First-principles data

r2SCAN predicts that HfTiZr2O2 [P1] (at 4.5 GPa) has a largest Zr–ligand distance in the first coordination shell of 2.356 Å and a volumetric change of -2.395 %.
r2SCAN gives Ba₂LaO₆Rh [C2/m, no. 12] an atomic volume of 15.6 Å3/atom.
PET-MAD-S 1.6 (machine-learned potential) gives CdHf₂Mo [P4/mmm, no. 123] an elastic stiffness constant C44 of 65.75 GPa, a Poisson's ratio (Voigt–Reuss–Hill average) of 0.298, a polycrystalline longitudinal sound velocity of 4.004 km s⁻¹, a polycrystalline transverse sound velocity of 2.148 km s⁻¹ and an elastic-constant Debye temperature TD of 263.8 K.
B3LYP predicts that Ruddlesden-Popper O₄SnSr₂ [I4/mmm, no. 139] (under 3 GPa pressure) has a calculated minimum vertical band gap of 5.465 eV and a median optical transition energy E_med of 11.21 eV. Measurements on O4SnSr2 (Cmce) at ambient pressure find an optical gap of 4.6 eV (roughly, at an unstated temperature, by optical absorption).
r2SCAN+D4 predicts that I₃OP [Pmn2₁, no. 31] (remark: doubtful) has an effective mass of electrons of 2.84 m_0.
AM05+U predicts that O₃PbV [P2₁/m, no. 11] has a magnetization M of 0.20 μ_B/atom.
r2SCAN+SOC predicts that La₂O₅Si [C2/c, no. 15] ((001) in-plane biaxial strain of -3%) has an effective mass of electrons of 0.82 m_0.
GW (G0W0 from r2SCAN) gives Cu₄MnS₇Si₂ [C2, no. 5] a calculated electronic band gap of 2.12 eV.
r2SCAN gives AgCu [Pmma, no. 51] an E_form of 0.12 eV per atom.
PET-OMat-S (machine-learned potential) gives CoO₃Sn [R3̄, no. 148] (uniaxially strained by -2% along [0001]) an energy difference ΔE with respect to the unstrained lattice of 2.127 meV atom⁻¹ and a tension-positive uniaxial stress of -2.881 GPa.
MGGAC gives Mg₂N₄TaZr [Imma, no. 74] (Imma ordering, 62% unlike pairs) a N(E) within ~0.4 eV of EF of 0.136 states/eV per atom.
PBEsol predicts that Hf2Ru3Ni4 [C2/m] has an atomic volume of 13.9 Å3/atom.
HSE06 gives C₈Si₅Ti₃ [P3m1, no. 156] a calculated minimum vertical band gap of 1.460 eV.
r2SCAN predicts that Ca₂GaInN₂ [P4mm, no. 99] has a lattice parameter along the a axis of 3.619 Å, a c-axis lattice parameter of 7.849 Å, a crystallographic density Dx of 4.729 g/cm3 and an avg. NN distance rNN of 2.104 Å.
PBEsol+DMFT gives L12 NbRu3 [Pm-3m] (-2.4% uniaxial strain along [110]) a maximum dynamically screened moment of a d shell in the paramagnetic state of 0.155 Bohr magnetons, a maximum short-time (τ = 0) d-shell moment of 1.703 Bohr magnetons and an effective mass enhancement of 1.206.
r2SCAN predicts that InMg₂NaSe₄ [Ama2, no. 40] has an effective mass of electrons of 0.20 m_0.